Q: What does r²SCAN+U give for triclinic CuMn2CrO6 [P1, triclinic]?
A: The shear modulus μ is 82.8 GPa, the E-modulus is 217 GPa, the Poisson's ratio is 0.31, the mass density is 5.41 g/cm^3, the bulk modulus (K) is 187 GPa and the A^U is 0.45.

Q: What does r²SCAN+U give for triclinic Cu3Fe4V6O24 [P1, triclinic]?
A: The shear modulus μ is 44.9 GPa, the E-modulus is 117 GPa, the Poisson's ratio is 0.31, the mass density is 3.99 g/cm^3, the bulk modulus (K) is 96.7 GPa and the A^U is 0.44.
Experimentally, Cu3Fe4V6O24 (lyonsite, Pnma) has a density of 4.215 g/cm³ (single crystal, calculated from X-ray cell).

Task: estimate the r²SCAN+rVV10 result for trigonal Sr7CaN3 [P3m1, trigonal].
Answer: shear modulus μ 11.0 GPa, E-modulus 29.1 GPa, Poisson's ratio 0.32, mass density 3.31 g/cm^3, bulk modulus (K) 26.5 GPa and A^U 6.7

Task: estimate the r²SCAN+rVV10 result for monoclinic Ba3Au4Sb2 [C2/m, monoclinic].
Answer: shear modulus μ 24.9 GPa, E-modulus 64.6 GPa, Poisson's ratio 0.30, mass density 8.96 g/cm^3, bulk modulus (K) 50.9 GPa and A^U 0.26

Task: estimate the r2SCAN result for hexagonal FeNi6Rh [P-6m2, hexagonal].
Answer: shear modulus μ 84.2 GPa, E-modulus 224 GPa, Poisson's ratio 0.33, mass density 9.46 g/cm^3, bulk modulus (K) 216 GPa and A^U 0.40

Q: What does r2SCAN give for tetragonal WNiRhPt [I-4m2, tetragonal]?
A: The shear modulus μ is 135 GPa, the E-modulus is 353 GPa, the Poisson's ratio is 0.30, the mass density is 16.4 g/cm^3, the bulk modulus (K) is 300 GPa and the A^U is 0.68.

Task: estimate the r2SCAN result for BaSrCu2Sn4 [Amm2].
Answer: shear modulus μ 29.4 GPa, E-modulus 74.2 GPa, Poisson's ratio 0.26, mass density 6.49 g/cm^3, bulk modulus (K) 51.1 GPa and A^U 0.40

Q: What does r²SCAN+rVV10 give for tetragonal Rb2TeBr6 [I4/m]?
A: The shear modulus μ is 5.7 GPa, the E-modulus is 15.3 GPa, the Poisson's ratio is 0.34, the mass density is 4.21 g/cm^3, the bulk modulus (K) is 16.3 GPa and the A^U is 0.94.
In the lab, Rb2TeBr6 (Fm-3m) shows a bulk modulus of 15.2 GPa (by x-ray diffraction under pressure, on a powder).

Q: What does r2SCAN give for monoclinic Sc3ZrSn [P21/m, monoclinic]?
A: The shear modulus μ is 41.2 GPa, the E-modulus is 105 GPa, the Poisson's ratio is 0.27, the mass density is 5.00 g/cm^3, the bulk modulus (K) is 75.7 GPa and the A^U is 0.22.

Task: estimate the r²SCAN+rVV10 result for monoclinic Cu2PtF6 [C2/c, monoclinic].
Answer: shear modulus μ 19.5 GPa, E-modulus 53.0 GPa, Poisson's ratio 0.36, mass density 6.52 g/cm^3, bulk modulus (K) 57.4 GPa and A^U 3.7

Q: What does r2SCAN give for orthorhombic LaIr5Si2 [Immm, orthorhombic]?
A: The shear modulus μ is 89.3 GPa, the E-modulus is 237 GPa, the Poisson's ratio is 0.33, the mass density is 14.8 g/cm^3, the bulk modulus (K) is 227 GPa and the A^U is 0.78.

Task: estimate the r2SCAN result for ScMgAu2Ga2 [P-3m1].
Answer: shear modulus μ 38.9 GPa, E-modulus 102 GPa, Poisson's ratio 0.31, mass density 9.30 g/cm^3, bulk modulus (K) 85.2 GPa and A^U 1.4

Task: estimate the r2SCAN result for orthorhombic FeNi5Al6 [Cmmm, orthorhombic].
Answer: shear modulus μ 92.6 GPa, E-modulus 235 GPa, Poisson's ratio 0.27, mass density 6.00 g/cm^3, bulk modulus (K) 171 GPa and A^U 1.2

Q: What does r2SCAN give for triclinic Pd13Cu2 [P-1, triclinic]?
A: The shear modulus μ is 54.1 GPa, the E-modulus is 148 GPa, the Poisson's ratio is 0.36, the mass density is 11.5 g/cm^3, the bulk modulus (K) is 181 GPa and the A^U is 1.0.

Q: What does r2SCAN give for cubic Nb6AlTe [Pm-3, cubic]?
A: The shear modulus μ is 69.3 GPa, the E-modulus is 183 GPa, the Poisson's ratio is 0.32, the mass density is 8.27 g/cm^3, the bulk modulus (K) is 172 GPa and the A^U is 0.03.

Task: estimate the r2SCAN result for PrPt4In [F-43m].
Answer: shear modulus μ 51.1 GPa, E-modulus 139 GPa, Poisson's ratio 0.36, mass density 15.2 g/cm^3, bulk modulus (K) 168 GPa and A^U 0.22

Q: What does r2SCAN give for hexagonal PuIr3B2 [P6/mmm, hexagonal]?
A: The shear modulus μ is 145 GPa, the E-modulus is 368 GPa, the Poisson's ratio is 0.27, the mass density is 17.3 g/cm^3, the bulk modulus (K) is 261 GPa and the A^U is 0.02.

Task: estimate the r2SCAN result for orthorhombic Y3Ru3Zn8 [Immm, orthorhombic].
Answer: shear modulus μ 45.9 GPa, E-modulus 120 GPa, Poisson's ratio 0.30, mass density 7.55 g/cm^3, bulk modulus (K) 102 GPa and A^U 0.20

Task: estimate the r2SCAN result for tetragonal AmOBr (americium oxybromide) [P4/nmm, tetragonal].
Answer: shear modulus μ 22.4 GPa, E-modulus 53.8 GPa, Poisson's ratio 0.20, mass density 8.56 g/cm^3, bulk modulus (K) 15.8 GPa and A^U 5.5

Q: What does r2SCAN give for monoclinic Ba5Ag [C2/m, monoclinic]?
A: The shear modulus μ is 6.7 GPa, the E-modulus is 16.6 GPa, the Poisson's ratio is 0.24, the mass density is 3.97 g/cm^3, the bulk modulus (K) is 10.6 GPa and the A^U is 0.90.

Q: What does r2SCAN give for Ta5S8 [P63/mmc]?
A: The shear modulus μ is 71.8 GPa, the E-modulus is 175 GPa, the Poisson's ratio is 0.22, the mass density is 8.05 g/cm^3, the bulk modulus (K) is 102 GPa and the A^U is 0.13.

Task: estimate the r2SCAN result for Na4Sn3S8 [C2/c].
Answer: shear modulus μ 13.0 GPa, E-modulus 34.2 GPa, Poisson's ratio 0.32, mass density 3.19 g/cm^3, bulk modulus (K) 29.8 GPa and A^U 1.5
In the lab, Na4Sn3S8 (C2/c) shows a density of 3.23 g/cm³ (monoclinic).

Q: What does r²SCAN+rVV10 give for tetragonal RbInTe2 [I4/mcm, tetragonal]?
A: The shear modulus μ is 13.2 GPa, the E-modulus is 32.6 GPa, the Poisson's ratio is 0.24, the mass density is 5.27 g/cm^3, the bulk modulus (K) is 20.2 GPa and the A^U is 0.26.

Task: estimate the r²SCAN+rVV10 result for rhombohedral Sn2Se3 (tin sesquiselenide) [R-3c, rhombohedral].
Answer: shear modulus μ 14.8 GPa, E-modulus 40.7 GPa, Poisson's ratio 0.38, mass density 5.76 g/cm^3, bulk modulus (K) 55.0 GPa and A^U 0.36

Task: estimate the r2SCAN result for monoclinic Bi5Ir2O12 [C2/m, monoclinic].
Answer: shear modulus μ 48.1 GPa, E-modulus 127 GPa, Poisson's ratio 0.32, mass density 9.79 g/cm^3, bulk modulus (K) 119 GPa and A^U 0.50

Q: What does r2SCAN give for tetragonal Au4Sn3Sb [I4/mmm, tetragonal]?
A: The shear modulus μ is 16.1 GPa, the E-modulus is 45.5 GPa, the Poisson's ratio is 0.41, the mass density is 11.4 g/cm^3, the bulk modulus (K) is 84.8 GPa and the A^U is 14.

Q: What does r²SCAN+rVV10 give for orthorhombic AgHgSI [P212121, orthorhombic]?
A: The shear modulus μ is 7.0 GPa, the E-modulus is 19.5 GPa, the Poisson's ratio is 0.38, the mass density is 6.73 g/cm^3, the bulk modulus (K) is 26.9 GPa and the A^U is 1.2.
In the lab, AgHgSI (high-temperature orthorhombic) shows a density of 6.67 g/cm³ (directly measured density).

Task: estimate the r2SCAN result for rhombohedral YMg2Pt4Al [R-3m, rhombohedral].
Answer: shear modulus μ 32.9 GPa, E-modulus 90.5 GPa, Poisson's ratio 0.38, mass density 11.5 g/cm^3, bulk modulus (K) 116 GPa and A^U 2.1

Task: estimate the r2SCAN result for orthorhombic KTbMo2O8 [Pbcn, orthorhombic].
Answer: shear modulus μ 18.5 GPa, E-modulus 47.3 GPa, Poisson's ratio 0.28, mass density 4.61 g/cm^3, bulk modulus (K) 30.3 GPa and A^U 1.5

Q: What does r2SCAN give for tetragonal Sc2MgZrC [P4/mmm, tetragonal]?
A: The shear modulus μ is 74.9 GPa, the E-modulus is 179 GPa, the Poisson's ratio is 0.20, the mass density is 3.71 g/cm^3, the bulk modulus (K) is 98.8 GPa and the A^U is 0.03.

Task: estimate the r2SCAN result for rhombohedral SrRhCu2 [R-3m, rhombohedral].
Answer: shear modulus μ 28.8 GPa, E-modulus 76.6 GPa, Poisson's ratio 0.33, mass density 6.59 g/cm^3, bulk modulus (K) 69.2 GPa and A^U 4.9

Task: estimate the r2SCAN result for monoclinic La13Gd3O24 [C2, monoclinic].
Answer: shear modulus μ 44.7 GPa, E-modulus 119 GPa, Poisson's ratio 0.34, mass density 6.18 g/cm^3, bulk modulus (K) 122 GPa and A^U 0.17